According to r2SCAN+D3(BJ), WMoSe3Te (space group P3m1) has a theoretical band gap of 0.45 eV.

At the HSE06@PBE level, trigonal gallium aluminum nitride GaAlN2 (space group P3m1, no. 156) ((0001) in-plane biaxial strain of -1%) shows a theoretical band gap of 3.90 eV.

At the PBEsol level, monoclinic Pb4Se3Te (space group C2/m, no. 12) ((100) in-plane biaxial strain of -0.75%) shows a theoretical band gap of 0.19 eV.

According to AM05+SOC, halite (NaCl) has a theoretical band gap of 5.16 eV. As measured, it has a band gap of 9.0 eV.

At the HSE06@PBE level, rhombohedral indium aluminum oxide InAl3O6 (space group R3, no. 146) shows a theoretical band gap of 5.42 eV.

At the HSE06@PBE level, a free-standing 2D crystal of tungsten molybdenum sulfide WMoS4 (uniaxial strain of -1% parallel to the shortest primitive vector) shows a theoretical band gap of 2.42 eV.

At the LDA level, orthorhombic zirconium niobium silicide ZrNb3Si4 (space group Pmm2, no. 25) shows a theoretical band gap of 0.00 eV.

According to PBE0, cubic TiSiO4 (space group F-43m, no. 216) has a theoretical band gap of 6.49 eV.

According to PBE, monoclinic YLaSi2O7 (space group C2, no. 5) has a theoretical band gap of 4.77 eV.

According to PBEsol, monoclinic tungsten molybdenum chromium nitride WMo6CrN8 (space group Pm, no. 6) ((001) in-plane biaxial strain of +2%) has a theoretical band gap of 0.00 eV.

At the PBE level, monoclinic SnPTe3 (space group P21/c, no. 14) shows a theoretical band gap of 0.49 eV.

At the LDA level, InGaZnO4 (space group R3m) (+0.8% uniaxial strain along [11-20]) shows a theoretical band gap of 0.91 eV. When unstrained InGaZnO4 (R-3m) is measured, the band gap is 3.5 eV (single crystal).